Computed values

formula & space group & case & experimental value & functional & remark & result \\
\hline
silicon-II & - & - & - & DFT-PBEsol & doubtful: the k-mesh, or the interpolation on it, may be too coarse & density of states within about 0.4 eV of the Fermi level 0.383 states/eV per atom \\
zeta′-Au5Sn & - & - & - & DFT-PBEsol & - & density of states within about 0.4 eV of the Fermi level 0.288 states/eV per atom \\
intermetallic Co2NiCu & C2/m, No. 12 & - & - & DFT-PBEsol & - & density of states within about 0.4 eV of the Fermi level 1.037 states/eV per atom; spin polarisation near the Fermi level -68.04 %; largest spin moment on one atom 1.687 μB; energy of mixing from Ni3Cu and Co3Cu in the R-3m structure 20.68 meV/atom \\
TaNbCN & Pmm2, No. 25 & neutral interstitial H atom, 32-atom supercell & - & DFT-PBEsol & - & density of states within about 0.4 eV of the Fermi level 0.451 states/eV per atom \\
alpha-tungsten disilicide & - & neutral Si-on-W antisite, 27-atom supercell & - & DFT-PBEsol & - & density of states within about 0.4 eV of the Fermi level 0.231 states/eV per atom \\
ZrTi3Si4 & Pmmm & - & - & DFT (r2SCAN) & - & density of states within about 0.4 eV of the Fermi level 0.511 states/eV per atom \\
hafnium aluminum nitride Hf3AlN & Cmcm, No. 63 & O on the N site, 1 of 6 replaced & - & DFT-PBEsol & - & density of states within about 0.4 eV of the Fermi level 0.487 states/eV per atom \\
Hf2CN & R-3m, No. 166 & Zr on the Hf site (next to 6 C), -0.5% biaxial strain in the (0001) plane (cubic {111}), 25% Zr substitution & - & LAK & - & density of states within about 0.4 eV of the Fermi level 0.220 states/eV per atom \\
La6In2CO & P4/mmm, No. 123 & Cl on the O site, 1 of 4 replaced & - & DFT-PBE & - & density of states within about 0.4 eV of the Fermi level 0.687 states/eV per atom \\
niobium tungsten molybdenum sulfide NbW2MoS8 & P-6m2, No. 187 & - & - & vdW-DF & doubtful & density of states within about 0.4 eV of the Fermi level 0.189 states/eV per atom \\
Ti3Nb2CN4 & Cm & Ta substituting for Nb (next to 2 C and 4 N), 25% Ta & - & AM05 & - & density of states within about 0.4 eV of the Fermi level 0.400 states/eV per atom \\
palladium nickel silicide PdNiSi & P31m, No. 157 & - & - & DFT (LDA) & - & density of states within about 0.4 eV of the Fermi level 0.230 states/eV per atom \\
Sn2Si5Ge & P3m1 & - & - & LAK & - & density of states within about 0.4 eV of the Fermi level 0.031 states/eV per atom \\
tungsten molybdenum silicide W3MoSi8 & P2/m, No. 10 & - & - & DFT (r2SCAN) & - & density of states within about 0.4 eV of the Fermi level 0.094 states/eV per atom \\
HfTiGeSi3 & C2, No. 5 & - & - & DFT (LDA) & - & density of states within about 0.4 eV of the Fermi level 0.359 states/eV per atom \\
Si5C3Ge2 & Cm & - & - & PBE+D3(BJ) & - & density of states within about 0.4 eV of the Fermi level 0.155 states/eV per atom \\
Ti2HfCN2 & Imm2, No. 44 & - & - & DFT (r2SCAN) & - & density of states within about 0.4 eV of the Fermi level 0.340 states/eV per atom \\
hafnium silicon telluride & P4/nmm, No. 129 & - & - & r2SCAN+rVV10 & - & density of states within about 0.4 eV of the Fermi level 0.206 states/eV per atom \\
PtSeTe & Cm & Br substituting for Se (site 2 of 3), 1 in 9 & - & DFT-PBEsol & - & density of states within about 0.4 eV of the Fermi level 0.389 states/eV per atom \\
zirconium nitride & P6_3/mmc, No. 194 & C on the N site, dopant: C, 25% & - & rSCAN & - & density of states within about 0.4 eV of the Fermi level 0.260 states/eV per atom \\
lanthanum nickel oxide La2NiO4 & Fmmm, No. 69 & - & La2NiO4 (P42/ncm): ordered moment = 1.7 μB (for Ni, roughly) & DFT (r2SCAN) & - & density of states within about 0.4 eV of the Fermi level 0.255 states/eV per atom; spin polarisation near the Fermi level -62.37 %; largest spin moment on one atom 1.046 μB \\
titanium platinum nickel silicide Ti2PtNiSi2 & Pmn2_1, No. 31 & neutral Si monovacancy (next to 3 Ni, 1 Pt and 5 Ti), 24-atom supercell & - & DFT (r2SCAN) & - & density of states within about 0.4 eV of the Fermi level 0.602 states/eV per atom \\
SnSi2 & I4/mmm & neutral Sn vacancy, 27-atom cell & - & DFT (LDA) & doubtful & density of states within about 0.4 eV of the Fermi level 0.490 states/eV per atom \\
AgCu5Sn2 & Pmm2 & - & - & vdW-DF-C09 & - & density of states within about 0.4 eV of the Fermi level 0.252 states/eV per atom \\